DFT results

When Al3P2As [P3m1] (+2.4% biaxial strain in the (0001) plane, other dimensions held) is calculated with GGA-PBE (remark: without LO-TO splitting), the maximum zone-center phonon frequency (no LO-TO splitting) is 410 cm-1.
When Tl4Ga4SSe7 [Pm] (+1% biaxial strain in the (001) plane) is calculated with rev-vdW-DF2, the unit-cell parameter a is 6.921 Å, the unit-cell edge length b is 3.970 Å, the c is 16.18 Å, the ρ is 6.279 g/cm3, the average nearest-neighbor distance ⟨d$_{NN}$⟩ is 2.545 Å and the smallest first-neighbour distance of sulfur is 2.619 Å.
When tetragonal Co$_6$FePt [P4/mmm, No. 123] is calculated with PET-OMat-S (machine-learned potential) (remark: without LO-TO splitting), the maximum zone-center phonon frequency (no LO-TO splitting) is 249 cm-1.
When cubic PtV$_3$ [Pm$\bar{3}$n, No. 223] (fixed Ti$_3$Pt cell) is calculated with r²SCAN, the computed energy band gap is 0.00 eV. As measured, unstrained PtV3 (A15, Pm-3n) has a band gap of 0 eV (a metal, no gap).
When trigonal titanium disulfide [P$\bar{3}$m1, No. 164] is calculated with PBE+D3(BJ), the ρ is 3.446 g/cm3, the average nearest-neighbor distance ⟨d$_{NN}$⟩ is 2.409 Å, the unit-cell parameter a is 3.360 Å, the c is 5.521 Å and the mean bond length between the S site and its 3 nearest neighbours is 2.409 Å. Experiment gives TiS2 (P-3m1) a density of 3.22 g/cm³ (293 K) and a = 3.405, c = 5.691 Å (C6).
When monoclinic NiS$_3$Sb [C2/m, No. 12] (under 1.5 GPa) is calculated with r2SCAN+rVV10, the computed energy band gap is 0.00 eV.
We ran optB88-vdW on monoclinic HfS$_8$Ti$_2$Zr [P2/m, No. 10] and found that its formation energy is -1.69 eV per atom.
We ran GGA-PBEsol on orthorhombic BiGaIn$_3$P$_3$ [Pmm2, No. 25] and found that its formation energy is -0.11 eV per atom.
We ran GGA-PBEsol on cubic Al$_3$InNi$_4$ [Im$\bar{3}$m, No. 229] and found that its bulk modulus is 164 GPa.
We ran MACE-MPA-0 (machine-learned potential) on LuTlSSe [R3m] and found that its min. optical phonon freq. at Γ (imag. as negative) is 40.09 cm-1.
When orthorhombic C$_4$CoSc$_3$ [Immm, No. 71] is calculated with DFT-LDA, the atomic volume is 10.5 Å³/atom. When it is measured, the volume is 11.11 Å³/atom (293 K, diffraction).
When scheelite-type CaMoO4 [I41/a] is calculated with GGA-PBEsol, the min. optical phonon freq. at Γ (imag. as negative) is 104.5 cm-1.
When orthorhombic GeO$_8$Si$_3$ [Pmmm, No. 47] (+1% [100] uniaxial strain) is calculated with PBE0@PBE, the computed smallest direct gap is 6.764 eV.
We ran r²SCAN on β-CoGa (-3.6% [110] uniaxial strain) and found that its DOS near E$_F$ (about ±0.2 eV) is 0.514 states/eV per atom, its Fermi velocity averaged over the Fermi surface is 3.120 10⁵ m/s, its E$_{strain}$ is 9.970 meV/atom and its σ (uniaxial, tension positive) is -6.732 GPa.
We ran PBE+D3 on tetragonal NaPZn [P4/nmm, No. 129] and found that its computed energy band gap is 0.99 eV.
When CeRu2Si2 [No. 139] ((100) biaxial strain, ε = -2%) is calculated with GGA-PBE, the DOS near E$_F$ (about ±0.2 eV) is 1.073 states/eV per atom and the largest atomic spin magnetic moment is 0.000 Bohr magnetons.
When rhombohedral Bi$_2$STe$_2$ [R$\bar{3}$m, No. 166] ((0001)-plane biaxial strain: +3.6%) is calculated with HSE (remark: doubtful: the step to a band edge, which was taken from another method's bands, may not hold here), the computed energy band gap is 0.00 eV. When unstrained Bi2STe2 (R-3m) is measured, the band gap is 0.22 eV (polycrystal, from the Seebeck coefficient against temperature).
We ran GW (G₀W₀@PBE) on orthorhombic Al$_3$AsPSb [Imm2, No. 44] and found that its computed smallest direct gap is 1.926 eV.
We ran GGA-PBEsol on rhombohedral GeIr$_4$Si$_3$ [R3, No. 146] and found that its formation energy is -0.53 eV per atom.
We ran PET-OMAD-S (machine-learned potential) on trigonal HfN$_4$TaV$_2$ [P3m1, No. 156] and found that its min. optical phonon freq. at Γ (imag. as negative) is 50.68 cm-1.
When Ge5Si7 [P3m1] (-1.5% biaxial strain in the (10-10) plane) is calculated with GFN1-xTB (tight binding), the E$_{strain}$ is 5.175 meV/atom and the mean in-plane stress (negative in compression) is -2.382 GPa.
We ran r2SCAN+rVV10 on monoclinic FeNbTe$_3$ [P2$_1$/m, No. 11] (spins antiparallel between neighbouring (010) planes) and found that its DOS near E$_F$ (about ±0.2 eV) is 0.315 states/eV per atom and its largest atomic spin magnetic moment is 2.635 Bohr magnetons.
When Ba2SnTiO6 [P4/mmm] (+1.5% shear strain between [100] and [001]) is calculated with rigid-ion Morse (force field), the E$_{strain}$ is 1.052 meV/atom and the σ$_{shear}$ is 1.675 GPa.
We ran r²SCAN on orthorhombic hafnium digermanide [Cmcm, No. 63] (ε$_{biax}$ = +1% in the (001) plane, all other strains zero) and found that its average nearest-neighbor distance ⟨d$_{NN}$⟩ is 2.680 Å, its smallest first-neighbour distance of germanium is 2.593 Å and its first-shell Ge bond distance (max.) is 2.886 Å.
When orthorhombic HgMgTe$_3$Zn [Imm2, No. 44] (-1% [010] uniaxial strain) is calculated with GGA-PBEsol, the atomic volume is 31.7 Å³/atom.
We ran PET-OMat-S (machine-learned potential) on trigonal N$_2$TaW [P3m1, No. 156] (ε$_{biax}$ = +3% in the (11$\bar{2}$0) plane, all other strains zero) and found that its E$_{strain}$ is 41.86 meV/atom and its mean in-plane stress (negative in compression) is 16.97 GPa.
When orthorhombic Ag$_2$F$_7$Mn$_2$ [Imma, No. 74] is calculated with PBE+U, the formation energy is -2.28 eV per atom.
When monoclinic Mo$_3$N$_8$Ta$_4$W [C2/m, No. 12] is calculated with r²SCAN, the formation energy is -0.80 eV per atom.
We ran DFT-LDA on cubic calcium zirconate [Pm$\bar{3}$m, No. 221] (under 4.5 GPa) (remark: doubtful) and found that its harmonic average of the effective mass of holes over crystal directions is 1.196 mₑ.
We ran GGA-PBEsol on rhombohedral Fe$_3$Li$_3$NiO$_8$ [R$\bar{3}$m, No. 166] and found that its DOS near E$_F$ (about ±0.4 eV) is 0.516 states/eV per atom, its spin polarization P close to the Fermi level is -90.08 % and its largest atomic spin magnetic moment is 1.042 Bohr magnetons.
When tetragonal AlGa$_2$P$_3$ [I$\bar{4}$m2, No. 119] (ε$_{biax}$ = -2.4% in the (001) plane, all other strains zero) is calculated with PET-MAD-S 1.6 (machine-learned potential), the E$_{strain}$ is 13.88 meV/atom and the mean in-plane stress (negative in compression) is -4.811 GPa.
When tetragonal MoW [P4/mmm, No. 123] is calculated with GGA-PBEsol, the atomic volume is 15.8 Å³/atom.